Simulation summary

| Formula | Symmetry | System | measured | Method | Remark | Result |
|---|---|---|---|---|---|---|
| monoclinic WMoSSe3 | P2/m | - | - | optB86b-vdW | - | calculated largest gap near E_F 0.797 eV; calculated highest occupied to lowest unoccupied eigenvalue gap 0.797 eV |
| InGa7P8 | I-4m2 | - | - | evGW0@r2SCAN | - | calculated largest gap near E_F 1.944 eV; calculated highest occupied to lowest unoccupied eigenvalue gap 1.944 eV |
| ZrS2 | C2/m | Se substituting for S (site 2 of 3), 8.33% Se | undoped ZrS2 (P-3m1): band gap 1.82 eV | HSE06 | - | calculated largest gap near E_F 1.710 eV; calculated highest occupied to lowest unoccupied eigenvalue gap 1.710 eV |
| monoclinic Ga5Al3N8 | Pm | In(Ga) defect (site 2 of 5), 20% In doping | - | HSE06 | - | calculated largest gap near E_F 3.089 eV; calculated highest occupied to lowest unoccupied eigenvalue gap 3.089 eV |
| monoclinic Pb5SSe2Te2 | Cm | Au(Pb) defect (next to 2 S, 1 Se and 3 Te), substituted fraction x = 1/15 | - | HSE06 | - | calculated largest gap near E_F 0.589 eV; calculated highest occupied to lowest unoccupied eigenvalue gap 0.000 eV |
| rhombohedral PbBi2Po4 | R-3m | Bi(i)^{0} defect, 28-atom simulation cell | - | HSE06 | - | calculated largest gap near E_F 0.238 eV; calculated highest occupied to lowest unoccupied eigenvalue gap 0.000 eV |
| Cu2ZnSnS4 | I-42m | - | - | revPBE0 | - | calculated largest gap near E_F 1.932 eV; calculated highest occupied to lowest unoccupied eigenvalue gap 1.932 eV |
| TiSnS3Se | - | neutral S vacancy (site 4 of 6) in a sheet, 36-atom cell | - | GAM | doubtful | calculated largest gap near E_F 0.561 eV |
| Pb8Hf4Ti4SeO23 | P1 | - | - | DD-r2SCANH | - | calculated largest gap near E_F 4.285 eV; calculated highest occupied to lowest unoccupied eigenvalue gap 4.285 eV |
| monoclinic Cu2CdSnSeTe3 | Cm | Co(Cu) defect, substituted fraction x = 1/8 | - | HSE06 | doubtful: the moment doesn't fit the electron count, so bands are partly filled on this k-mesh | calculated largest gap near E_F 0.514 eV; calculated highest occupied to lowest unoccupied eigenvalue gap 0.000 eV; total spin magnetic moment of the cell 3 μB; maximum local spin moment 2.454 μB |
| Sr3Ta2O8 | R-3m | neutral O vacancy (2-fold site), 52-atom cell | - | r2SCAN | - | calculated largest gap near E_F 2.504 eV; calculated highest occupied to lowest unoccupied eigenvalue gap 2.470 eV |
| Y2NiZnO6 | R-3 | Al substituting for Zn, 1 in 4 | - | HSE06 | - | calculated largest gap near E_F 0.876 eV; calculated highest occupied to lowest unoccupied eigenvalue gap 0.000 eV; total spin magnetic moment of the cell 1 μB; maximum local spin moment 0.509 μB |
| trigonal Li6NCl3 | P-3m1 | S(Cl) defect (site 1 of 2), substituted fraction x = 1/12 | - | r2SCAN | doubtful: the moment doesn't fit the electron count, so bands are partly filled on this k-mesh | calculated largest gap near E_F 3.055 eV; calculated highest occupied to lowest unoccupied eigenvalue gap 0.000 eV |
| stannite Cu2HgGeS4 | I-42m | Se(S) defect, substituted fraction x = 1/16 | undoped Cu2HgGeS4 (high-temperature orthorhombic, Pmn21): band gap 1.6 eV | HSE06 | - | calculated largest gap near E_F 1.137 eV; calculated highest occupied to lowest unoccupied eigenvalue gap 1.137 eV |
| tetragonal Pb3O4 | P42/mbc | Ca(Pb) defect (3-fold site), substituted fraction x = 1/12 | undoped Pb3O4 (P42/mbc): band gap 2.1 eV (powder, optical) | HSE06 | - | calculated largest gap near E_F 2.048 eV; calculated highest occupied to lowest unoccupied eigenvalue gap 2.048 eV |
| two-layer pseudowollastonite (CaSiO3) | - | Pt(Si) defect (site 1 of 2), substituted fraction x = 1/6 | - | r2SCAN+rVV10 | - | calculated largest gap near E_F 2.348 eV; calculated highest occupied to lowest unoccupied eigenvalue gap 0.695 eV |
| ZnSiSb2 | I-42d | As substituting for Sb, 1 in 32 | - | r2SCAN | - | calculated largest gap near E_F 0.716 eV; calculated highest occupied to lowest unoccupied eigenvalue gap 0.716 eV |
| monoclinic Zn7S4Se3 | Cm | - | - | r2SCAN+SOC | - | calculated largest gap near E_F 2.147 eV; calculated highest occupied to lowest unoccupied eigenvalue gap 2.147 eV |
| monoclinic Cd9Hg6Te2Se13 | Cm | close dopant pair | - | HSE06 | - | calculated largest gap near E_F 0.734 eV; calculated highest occupied to lowest unoccupied eigenvalue gap 0.734 eV; defect–defect interaction energy (negative if attractive) -0.075 eV |
| SnZnSSe | - | In substituting for Zn in a sheet, 1 in 9 | - | HSE06 | doubtful: the k-mesh, or the interpolation on it, may be too coarse | calculated largest gap near E_F 1.363 eV; total spin magnetic moment of the cell 1 μB; maximum local spin moment 0.154 μB |
| AgIn3As2S2 | P-4m2 | neutral S vacancy, 32-atom cell | - | HSE06 | - | calculated largest gap near E_F 0.668 eV; calculated highest occupied to lowest unoccupied eigenvalue gap 0.668 eV |
| cinnabar (HgS) | P3221 | Cr substituting for Hg, 1 in 12 | undoped HgS (hexagonal, P3121): band gap 2.0 eV (300 K) | HSE06 | - | calculated largest gap near E_F 1.589 eV; calculated highest occupied to lowest unoccupied eigenvalue gap 1.589 eV; total spin magnetic moment of the cell 4 μB; maximum local spin moment 3.663 μB |
| tetragonal AgAl3As2Te2 | P-4m2 | Cu(Ag) defect, substituted fraction x = 1/4 | - | HSE06 | - | calculated largest gap near E_F 1.592 eV; calculated highest occupied to lowest unoccupied eigenvalue gap 1.592 eV |
| LaAlO3 | Imma | Ge substituting for Al, 25% Ge | undoped LaAlO3 (amorphous): band gap 5.6 eV | r2SCAN | - | calculated largest gap near E_F 4.154 eV; calculated highest occupied to lowest unoccupied eigenvalue gap 0.000 eV |